{"compound": "intermetallic TaRhAl5", "space_group": "P4/mmm", "system": "keeping the ZrRhAl5 lattice", "method": "r2SCAN", "density of states N(E) averaged over approximately E_F ± 0.2 eV [states/eV per atom]": 0.442, "arithmetic mean of the Voigt and Reuss shear moduli [GPa]": 61.93, "Hill-averaged Young's modulus [GPa]": 157.3, "single-crystal elastic constant C11 [GPa]": 204.4, "single-crystal elastic constant C12 [GPa]": 54.37, "single-crystal elastic constant C13 [GPa]": 76.48}
{"compound": "intermetallic AgInSn", "space_group": "P4mm", "system": "at 4 GPa", "method": "PBEsol", "density of states N(E) averaged over approximately E_F ± 0.2 eV [states/eV per atom]": 0.381}
{"compound": "AgInSeTe", "space_group": "R3m", "system": "(0001)-plane biaxial strain: -2.4%", "method": "WC", "density of states N(E) averaged over approximately E_F ± 0.2 eV [states/eV per atom]": 0.303}
{"compound": "Rh5Pd", "space_group": "P-3m1", "method": "r2SCAN", "density of states N(E) averaged over approximately E_F ± 0.2 eV [states/eV per atom]": 1.367}
{"compound": "mercury indium arsenide (HgInAs)", "space_group": "C2/m", "method": "MGGAC", "density of states N(E) averaged over approximately E_F ± 0.2 eV [states/eV per atom]": 0.319}
{"compound": "ordered MnGe0.5Sn0.5", "space_group": "P4/mmm", "system": "keeping the Mn2GeAl lattice", "method": "LDA", "density of states N(E) averaged over approximately E_F ± 0.2 eV [states/eV per atom]": 1.019, "mean magnitude of the group velocity on the Fermi surface [10⁵ m/s]": 2.760, "spin polarization near E_F [%]": -23.79, "highest spin moment of any atom [μ_B]": 0.592, "magneto-crystalline anisotropy energy per atom (positive values indicate an easy axis) [meV atom⁻¹]": 0.002, "magnetocrystalline anisotropy energy density (positive for an easy axis) [MJ/m³]": 0.024}
{"compound": "intermetallic ScMnPd4", "space_group": "F-43m", "method": "r2SCAN", "density of states N(E) averaged over approximately E_F ± 0.2 eV [states/eV per atom]": 0.483, "spin polarization near E_F [%]": -19.30, "highest spin moment of any atom [μ_B]": 4.379}
{"compound": "intermetallic Ti2Ni3", "space_group": "Cmcm", "system": "uniaxial [100] strain of +2%", "method": "r2SCAN", "density of states N(E) averaged over approximately E_F ± 0.2 eV [states/eV per atom]": 0.686, "ΔE vs. the undeformed cell [meV atom⁻¹]": 3.060, "applied uniaxial stress (σ > 0 for tension) [GPa]": 4.076}
{"compound": "intermetallic VReFe4", "space_group": "F-43m", "system": "(001)-plane biaxial strain: -1%", "method": "LDA", "density of states N(E) averaged over approximately E_F ± 0.2 eV [states/eV per atom]": 1.302, "spin polarization near E_F [%]": 25.89, "highest spin moment of any atom [μ_B]": 0.801, "magneto-crystalline anisotropy energy per atom (positive values indicate an easy axis) [meV atom⁻¹]": -0.008, "magnetocrystalline anisotropy energy density (positive for an easy axis) [MJ/m³]": -0.118, "orbital part of the moment on the most strongly magnetic element [μ_B]": 0.021}
{"compound": "Ag2TcFCl5", "space_group": "I4mm", "method": "WC", "density of states N(E) averaged over approximately E_F ± 0.2 eV [states/eV per atom]": 0.923}
{"compound": "FeSn2", "space_group": "I4/mcm", "system": "-0.8% biaxial strain in the (001) plane", "method": "PBEsol", "density of states N(E) averaged over approximately E_F ± 0.2 eV [states/eV per atom]": 0.536, "spin polarization near E_F [%]": -29.85, "highest spin moment of any atom [μ_B]": 1.527, "magneto-crystalline anisotropy energy per atom (positive values indicate an easy axis) [meV atom⁻¹]": -0.249, "magnetocrystalline anisotropy energy density (positive for an easy axis) [MJ/m³]": -2.232, "orbital part of the moment on the most strongly magnetic element [μ_B]": 0.038, "observed": "unstrained FeSn2 (I4/mcm): ordered moment 1.7 μB (for Fe, at 5 K)"}
{"compound": "intermetallic CdNi5", "space_group": "Cmmm", "method": "optPBE-vdW", "density of states N(E) averaged over approximately E_F ± 0.2 eV [states/eV per atom]": 1.407, "spin polarization near E_F [%]": -66.00, "highest spin moment of any atom [μ_B]": 0.439}
{"compound": "titanium tantalum chromium nitride (TiTa2CrN4)", "space_group": "R3m", "method": "LDA", "density of states N(E) averaged over approximately E_F ± 0.2 eV [states/eV per atom]": 0.453, "spin polarization near E_F [%]": 2.01, "highest spin moment of any atom [μ_B]": 1.972}
{"compound": "intermetallic Cu2Cd3Sn", "space_group": "Cmmm", "method": "r2SCAN", "density of states N(E) averaged over approximately E_F ± 0.2 eV [states/eV per atom]": 0.322}
{"compound": "intermetallic Pt2Cu3Al5", "space_group": "P4/mmm", "system": "+3.6% [110] uniaxial strain, lateral dimensions fixed", "method": "LDA", "density of states N(E) averaged over approximately E_F ± 0.2 eV [states/eV per atom]": 0.276}
{"compound": "PdPt4Ni3", "space_group": "I4/mmm", "method": "TASK", "density of states N(E) averaged over approximately E_F ± 0.2 eV [states/eV per atom]": 0.977, "spin polarization near E_F [%]": -66.86, "highest spin moment of any atom [μ_B]": 0.988}
{"compound": "intermetallic UPdPt4", "space_group": "F-43m", "method": "PBEsol+SOC", "density of states N(E) averaged over approximately E_F ± 0.2 eV [states/eV per atom]": 1.254}
{"compound": "intermetallic V3Pd2Pt", "space_group": "P4/mmm", "system": "uniaxial [110] strain of +2.4%", "method": "GW (G0W0 from PBE)", "density of states N(E) averaged over approximately E_F ± 0.2 eV [states/eV per atom]": 0.851}
{"compound": "TiRu3CN3", "space_group": "P3m1", "method": "rSCAN", "density of states N(E) averaged over approximately E_F ± 0.2 eV [states/eV per atom]": 0.758}
{"compound": "TaSe2", "space_group": "R-3m", "system": "+2.4% uniaxial strain along [1-100], other dimensions held", "method": "vdW-DF2", "density of states N(E) averaged over approximately E_F ± 0.2 eV [states/eV per atom]": 0.763, "mean magnitude of the group velocity on the Fermi surface [10⁵ m/s]": 3.622, "ΔE vs. the undeformed cell [meV atom⁻¹]": 4.307, "applied uniaxial stress (σ > 0 for tension) [GPa]": 2.142}
{"compound": "lithium silver silicide (LiAgSi2)", "space_group": "P-6m2", "method": "PBEsol", "density of states N(E) averaged over approximately E_F ± 0.2 eV [states/eV per atom]": 0.325, "mean magnitude of the group velocity on the Fermi surface [10⁵ m/s]": 3.259, "single-crystal elastic constant C11 [GPa]": 6.09, "single-crystal elastic constant C12 [GPa]": 9.05, "single-crystal elastic constant C13 [GPa]": 1.47, "single-crystal elastic constant C33 [GPa]": 220.5}
{"compound": "DyCuOSe", "space_group": "P4/nmm", "system": "(100)-plane biaxial strain: -2.25%", "method": "mBEEF", "density of states N(E) averaged over approximately E_F ± 0.2 eV [states/eV per atom]": 0.654, "spin polarization near E_F [%]": -86.29, "highest spin moment of any atom [μ_B]": 4.582}
{"compound": "intermetallic Ti5In3", "space_group": "Cmmm", "method": "r²SCAN-L", "density of states N(E) averaged over approximately E_F ± 0.2 eV [states/eV per atom]": 1.175}
{"compound": "magnesium tin nitride (MgSn3N4)", "space_group": "Pm-3m", "method": "WC", "density of states N(E) averaged over approximately E_F ± 0.2 eV [states/eV per atom]": 0.203}
{"compound": "intermetallic Ni3Au2Zn3", "space_group": "P-4m2", "system": "uniaxial [001] strain of -1.5%", "method": "PBEsol", "density of states N(E) averaged over approximately E_F ± 0.2 eV [states/eV per atom]": 0.385, "ΔE vs. the undeformed cell [meV atom⁻¹]": 0.794, "applied uniaxial stress (σ > 0 for tension) [GPa]": -1.427}
{"compound": "intermetallic Ca2Cd3Cu2", "space_group": "C2/m", "system": "(001)-plane biaxial strain: +1.6%", "method": "PBEsol", "density of states N(E) averaged over approximately E_F ± 0.2 eV [states/eV per atom]": 0.472, "ΔE vs. the undeformed cell [meV atom⁻¹]": 2.362, "average in-plane stress (σ_xx + σ_yy)/2 (tensile > 0) [GPa]": 1.110}
{"compound": "intermetallic FePt2Ni", "space_group": "P4/mmm", "system": "applied [110]–[001] shear of +2.25%", "method": "r²SCAN+SOC", "density of states N(E) averaged over approximately E_F ± 0.2 eV [states/eV per atom]": 0.599, "highest spin moment of any atom [μ_B]": 3.432, "maximum absolute site-resolved orbital moment m_orb [μ_B]": 0.084}
{"compound": "intermetallic TaPd2Cu", "space_group": "P4/mmm", "system": "keeping the TaAu2Cu lattice", "method": "LDA", "density of states N(E) averaged over approximately E_F ± 0.2 eV [states/eV per atom]": 0.617, "mean magnitude of the group velocity on the Fermi surface [10⁵ m/s]": 4.409}
{"compound": "intermetallic MoPd8", "space_group": "I4/mmm", "system": "(001)-plane biaxial strain: -0.75%", "method": "r²SCAN+SOC", "remark": "doubtful: the average over energy may be far from the value at the Fermi level itself, and can even change the other way", "density of states N(E) averaged over approximately E_F ± 0.2 eV [states/eV per atom]": 0.776}
{"compound": "intermetallic Pd5Sn", "space_group": "C2/m", "system": "keeping the Au5Sn lattice", "method": "r2SCAN", "density of states N(E) averaged over approximately E_F ± 0.2 eV [states/eV per atom]": 0.690}
{"compound": "MgCdCo2Ni2In2", "space_group": "P-4m2", "method": "HSE06", "density of states N(E) averaged over approximately E_F ± 0.2 eV [states/eV per atom]": 0.295, "spin polarization near E_F [%]": -11.70, "highest spin moment of any atom [μ_B]": 1.838}
{"compound": "intermetallic Mn2NiIn3", "space_group": "P4/mmm", "system": "(110)-plane biaxial strain: +3%", "method": "PBEsol", "density of states N(E) averaged over approximately E_F ± 0.2 eV [states/eV per atom]": 0.657, "spin polarization near E_F [%]": -23.12, "highest spin moment of any atom [μ_B]": 3.221, "ΔE vs. the undeformed cell [meV atom⁻¹]": 13.21, "average in-plane stress (σ_xx + σ_yy)/2 (tensile > 0) [GPa]": 4.386}